Simulation summary

Q: What does PET-OMat-S (machine-learned potential) give for Zr2CrB2 [P4/mbm] (+2% biaxial strain in the (001) plane) (remark: not the ground state)?
A: The volume per atom is 13 Å³/atom.

Task: estimate the r2SCAN+D3(BJ) result for wurtzite CuCl [P6<sub>3</sub>mc, hexagonal].
Answer: volume per atom 19 Å³/atom
As measured, it has a volume of 21.25 Å³/atom (diffraction).

Q: What does GGA-PBE give for Cs<sub>2</sub>AgSbI<sub>6</sub> [P4/mmm, tetragonal] (pressure: 2 GPa)?
A: The volume per atom is 41 Å³/atom.

Task: estimate the GGA-PBEsol result for Mg<sub>3</sub>P<sub>2</sub> [P-3m1, trigonal] ((0001) biaxial strain, ε = +1%).
Answer: volume per atom 19 Å³/atom
As measured, unstrained Mg3P2 (Pn-3m) has a volume of 20.75 Å³/atom (diffraction).

Q: What does GGA-PBEsol give for CoRuSi<sub>4</sub> [P4/mmm, tetragonal]?
A: The volume per atom is 14 Å³/atom.

Task: estimate the GGA-PBE result for cubic NdNiO<sub>3</sub>.
Answer: volume per atom 11 Å³/atom
When NdNiO3 (Pnma) is measured, the volume is 11.03 Å³/atom (diffraction).

Task: estimate the r²SCAN result for cubic ReO<sub>3</sub> (+1% [001] uniaxial strain).
Answer: volume per atom 13 Å³/atom
Measurements on unstrained ReO3 (Pm-3m) find a volume of 13.02 Å³/atom (diffraction).

Task: estimate the vdW-DF result for beta-Si3N4 [P63/m] (started as P63/m).
Answer: volume per atom 11 Å³/atom
In experiments on it, the volume is 10.39 Å³/atom (200 K, diffraction).

Q: What does rev-vdW-DF2 give for Sn<sub>2</sub>MgO<sub>3</sub> [P4/nmm, tetragonal] ((001) biaxial strain, ε = -0.75%)?
A: The volume per atom is 17 Å³/atom.

Task: estimate the revPBE result for IrNi<sub>2</sub>Cu<sub>2</sub> [R-3m, rhombohedral].
Answer: volume per atom 12 Å³/atom

Task: estimate the rev-vdW-DF2 result for SnCl<sub>4</sub> [P-43m, cubic].
Answer: volume per atom 31 Å³/atom

Task: estimate the GGA-PBE result for NiTi2 [Fm-3m].
Answer: volume per atom 17 Å³/atom
When NiTi2 (Fd-3m) is measured, the volume is 14.94 Å³/atom (diffraction).

Q: What does PET-OMat-S (machine-learned potential) give for TiMoN<sub>2</sub> [P-3m1, trigonal]?
A: The volume per atom is 10 Å³/atom.

Task: estimate the rigid-ion Morse (force field) result for MgZn3O4 [Pm] (+1.5% biaxial strain in the (010) plane).
Answer: volume per atom 12 Å³/atom

Task: estimate the r2SCAN+SOC result for CdTe.
Answer: volume per atom 35 Å³/atom
In experiments on it, the volume is 34.01 Å³/atom (diffraction).

Q: What does PET-MAD-S 1.6 (machine-learned potential) give for TiWO5 [Pm]?
A: The volume per atom is 12 Å³/atom.